DFT results

dolomite-type SrSn(BO3)2 by r²SCAN -> theoretical E_g (direct) 5.14 eV, bandgap calculated with spin–orbit coupling (SOC) 4.61 eV
trigonal Li5Cu2Al2 (P-3m1, No. 164), spin-orbit: if heavy by r²SCAN -> lowest principal value of ρ_e-ph at room temperature from r2SCAN with any correction for spin-orbit interaction 8.70 micro-ohm cm, maximum-to-minimum directional resistivity ratio from r2SCAN with any spin-orbit coupling correction 1.79, ρ_ph(77 K) from Ziman's resistivity formula 1.29 micro-ohm cm, r2SCAN phonon-limited temperature coefficient of resistivity α at room temperature with any correction for spin-orbit coupling 0.390 % per K, τ_Drude (300 K, r2SCAN, SOC-corrected where applicable) 10.7 fs, unscreened plasma frequency (r2SCAN, spin-orbit corrected where applicable) 6.70 eV
tetragonal Ba2SiSb4 (I-42d, No. 122), temperature: 300, bands: hse06, carriers: electrons, doping: 19 by r²SCAN's bands fitted to HSE06's (with spin-orbit coupling) -> bandgap of the input band structure (HSE06 with SOC) 0.52 eV
SbTe2 (C2/m) by r²SCAN+rVV10 -> K_0 25 GPa
tetragonal USiO4 (I41/amd, No. 141) by r²SCAN+U -> formation enthalpy -3.41 eV per atom [expt.: formation enthalpy = -1970 kJ/mol (powder, 298 K, oxide melt solution calorimetry)]
rhombohedral NiTe (R-3m, No. 166) by r²SCAN -> magnetic moment 0.00 Bohr magnetons per atom
monoclinic InSb2Se (C2/m, No. 12) by r²SCAN, calibrated -> ¹²¹Sb Mössbauer isomer shift -2.63 mm/s
tetragonal CdBeO2 (I-42d, No. 122) by HSE -> magnetic moment 0.00 Bohr magnetons per atom
orthorhombic NbPtGe (Pnma, No. 62) by r²SCAN -> magnetic moment 0.00 Bohr magnetons per atom
rhombohedral V2Mo2O11 (R-3m, No. 166) by r²SCAN+rVV10 -> formation enthalpy -2.17 eV per atom
orthorhombic TmTh2Pt2AgSn3 (Imm2, No. 44) by r²SCAN+rVV10 (remark: 4f moments left out) -> magnetic moment 0.00 Bohr magnetons per atom
kesterite Ag2ZnSnTe4 by HSE -> theoretical band-gap energy 0.85 eV
monoclinic Cs2HgZn2SnTe6 (C2/c, No. 15) by r²SCAN+rVV10 -> shear modulus G 8 GPa, modulus of elasticity 22 GPa
hexagonal Ba2SrIr2O9 (P63/mmc, No. 194) by HSE (remark: the magnetic order is undecided) -> magnetic moment 0.00 Bohr magnetons per atom
3R β-In2Se3 by HSE -> smallest vertical energy difference, up to 5 eV, between the electron band and the next band near the conduction band edge in HSE06 2.89 eV, limited electron density-of-states effective mass (HSE06) 0.50 m0
HfNb2Cu (P4/nmm), (001) surface by r²SCAN -> surface energy σ 2.03 J/m²
tetragonal Cs4Rb4Po (I4/m, No. 87), (310) face by r²SCAN (remark: perhaps lowered by a distortion) -> surface energy σ 0.08 J/m²
monoclinic Ti3Sn11O7 (C2/m, No. 12) by r²SCAN -> formation enthalpy -1.39 eV per atom
monoclinic FeCoGe2 (P21, No. 4), (021) face by r²SCAN -> surface energy σ 1.26 J/m²
YI2 (I4/mmm) by rev-vdW-DF2 -> density 5.77 g/cm^3, energy above the convex hull of competing phases 83 meV per atom, DOS at E_F 0.41 per eV per atom
trigonal TiFe4Co2Al2Si3 (P-3m1, No. 164) by r²SCAN -> K_0 242 GPa
hexagonal ZrN (P63/mmc, No. 194) by r²SCAN -> density 7.23 g/cm^3, energy above the convex hull of competing phases -77 meV per atom, atomisation energy per atom 7.18 eV per atom, DOS at E_F 0.10 per eV per atom [expt.: ZrN (Fm-3m): density = 7.37 g/cm³; ZrN (NaCl type, Fm-3m): cohesive energy = 7.25 eV per atom]
tetragonal BiCd2BF4 (I-4, No. 82) by HSE -> theoretical band-gap energy 1.52 eV
cubic Sc3Se4 (Pm-3m, No. 221) by r²SCAN -> K_0 81 GPa